Calculated properties

We ran r²SCAN+rVV10 on Bi2SnS5 (C2/m) and found that its computed minimum direct band gap is 1.08 eV.
We ran r²SCAN+rVV10 on Nd2Pd3Sb4 (Pcca) (remark: 4f moments left out) and found that its net magnetic moment μ is 0.00 Bohr magnetons per atom.
We ran r²SCAN+rVV10 on CsBaBi (P4/nmm) and found that its bulk modulus B is 13 GPa.
When a (100)-oriented surface of Ba2ZnTeO6 (Fm-3m) is calculated with r²SCAN+rVV10, the surface energy σ is 1.42 J/m^2.
When ScNbO4 (scandium niobate) (I41md) is calculated with r²SCAN, the ρ is 4.70 g/cc, the E_compound − E_competing phases is 38 meV/atom and the cohesive energy of the solid is 6.96 eV atom⁻¹.
When V4O4(PO4)F (P4/n) is calculated with r²SCAN+U, the net magnetic moment μ is 0.00 Bohr magnetons per atom.
In the lab, MnAs (P63/mmc) shows a bulk modulus of 28.8 GPa (single crystal, Reuss value from compliances measured by Dörfler and Bärner). When MnAs (manganese arsenide) (R-3m) is calculated with r²SCAN, the bulk modulus B is 68 GPa.
When BiAuO(SO4) (P21/c) is calculated with r²SCAN+rVV10, the ρ is 7.56 g/cc, the E_compound − E_competing phases is 67 meV/atom and the cohesive energy of the solid is 4.16 eV atom⁻¹.
We ran r²SCAN on CsAg(NO3)F (P-6m2) and found that its bulk modulus B is 32 GPa.
We ran r²SCAN on GaNbWO6 (P21) and found that its E_form is -2.36 eV atom⁻¹.
We ran r²SCAN+rVV10 on MgTaSbO6 (P3) and found that its E_form is -2.57 eV atom⁻¹.
When CaNiMoO4(O2) (P-1) is calculated with r²SCAN+U, the volume is 11.7 Å³/atom.
When LuMnCo (Imma) is calculated with r²SCAN, the maximum on-site magnetic moment is 3.25 μB, the magnetization is 0.95 T, the magnitude of the spin polarisation P at the Fermi energy is 54 % and the ferromagnetic stabilization energy relative to the lowest competing magnetic order is 45 meV per magnetic atom.
When Nb4Fe5Sb4 (P-43m) is calculated with r²SCAN, the E_form is -0.10 eV atom⁻¹.
When TiW3Si2 (P6122) is calculated with r²SCAN, the E_form is -0.34 eV atom⁻¹.
When a (001)-oriented surface of Zr3As2Se4 (Immm) is calculated with r²SCAN+D4, the surface energy σ is 0.39 J/m^2.